chalcopyrite ZnSiAs2 [I-42d] by r2SCANh → energy of formation -0.3 eV per atom [experiment: formation enthalpy = -92.9 kJ/mol]
cubic Cs$_2$CdGeCl$_6$ [Fm$\bar{3}$m, #225] by HSE06 → theoretical band gap 2.7 eV
monoclinic K$_2$Fe$_2$O$_5$ [C2/m, #12] by r2SCAN+U → density 3.58 g/cm³, energy above competing phases 107 meV/atom
NaLaNiRuO6 [P21] by r2SCAN+U → theoretical band gap 0.0 eV
tetragonal MnFeCu$_2$P$_2$ [P4$_2$22, #93] by r²SCAN → net moment 0.0 μB per atom
Sc2OsSi [Fm-3m] by PBE → energy of formation -0.5 eV per atom
tetragonal Cu$_2$GaBS$_4$ [I$\bar{4}$2m, #121] by r²SCAN → energy of formation -0.5 eV per atom
cubic Fe$_7$O$_{12}$ [Im$\bar{3}$, #204] by r²SCAN (remark: the magnetic order is undecided) → largest atomic moment 3.69 μB, magnetisation 0.00 T, lead of parallel spins over the best other order -206 meV per magnetic atom
ZrNi4Cd [F-43m] by r²SCAN → density 9.13 g/cm³, energy above competing phases -36 meV/atom, cohesive energy 4.57 eV/atom, states at Fermi level 0.59 per eV per atom
CsCd3ScS5 [R3m] by PBEsol, quasi-harmonic to first order → mean linear thermal expansion at 300 K by PBEsol 9.6 10⁻⁶/K, mean linear thermal expansion from 300 to 1000 K by PBEsol 10.3 10⁻⁶/K, mean Grüneisen parameter at 300 K by PBEsol 1.00
tetragonal W$_2$Si [I4/mcm, #140] by r²SCAN → net moment 0.0 μB per atom
hexagonal TmTa$_3$O$_6$ [P$\bar{6}$2m, #189] by PBE (remark: 4f moments left out) → net moment 0.0 μB per atom
NaNiSn [Pnma] by r²SCAN → net moment 0.0 μB per atom
monoclinic MgMn$_5$As$_4$ [Cm, #8] by r²SCAN → density 4.68 g/cm³, cohesive energy 3.37 eV/atom
orthorhombic CsSnSb [Imm2, #44] by r2SCAN+rVV10 → volume 40 Å³ per atom
tetragonal AgBa$_2$O$_2$Cl$_2$ [I4/mmm, #139] by r²SCAN → net moment 0.0 μB per atom
orthorhombic KPO$_3$ [Cmc2$_1$, #36] by r2SCAN+rVV10 → theoretical band gap 5.7 eV
hexagonal Na$_4$Cu$_4$Se$_3$S [P6$_3$/mmc, #194] by r²SCAN → net moment 0.0 μB per atom
monoclinic Ga$_2$ZrO$_4$ [P2/m, #10] by r²SCAN → net moment 0.0 μB per atom
LiTiPdAl [F-43m] by r2SCAN+rVV10 → volume 14 Å³ per atom
In2O2(CN2) [P2/m] by r²SCAN → energy of formation -0.7 eV per atom
tetragonal K$_2$CdO$_2$ [I4/mmm, #139] by PBE → net moment 0.0 μB per atom
hexagonal MoIr$_2$Zn [P$\bar{6}$m2, #187], spin-unpolarized by PBE → energy of formation -0.3 eV per atom
tetragonal CsF$_2$ [I4/mmm, #139] by r²SCAN → volume 23 Å³ per atom
hexagonal ScCo$_3$B$_2$ [P6/mmm, #191] by r²SCAN → volume 10 Å³ per atom [experiment: volume = 10.27 Å³/atom (diffraction)]
orthorhombic Os$_2$Ta$_8$V$_2$O$_7$ [Cmmm, #65] by PBE → energy of formation -1.5 eV per atom
cubic Ca$_2$TiO$_4$ [Fd$\bar{3}$m, #227] by r2SCANh → net moment 0.0 μB per atom
monoclinic KAg$_3$S$_2$ [C2/m, #12] by r²SCAN → net moment 0.0 μB per atom
orthorhombic CuGeO$_3$ by r²SCAN → volume 12 Å³ per atom [experiment: volume = 11.98 Å³/atom (diffraction)]
MgPd2Si2 [I4/mmm] by r²SCAN → density 5.98 g/cm³, cohesive energy 4.34 eV/atom, states at Fermi level 0.45 per eV per atom
trigonal Ti$_2$PTe$_2$ [P$\bar{3}$m1, #164] by rev-vdW-DF2 → energy of formation -0.9 eV per atom
trigonal LiI$_7$O$_{18}$ [P3, #143] by HSE06 → theoretical least direct gap 3.65 eV, theoretical band gap with spin-orbit coupling 3.54 eV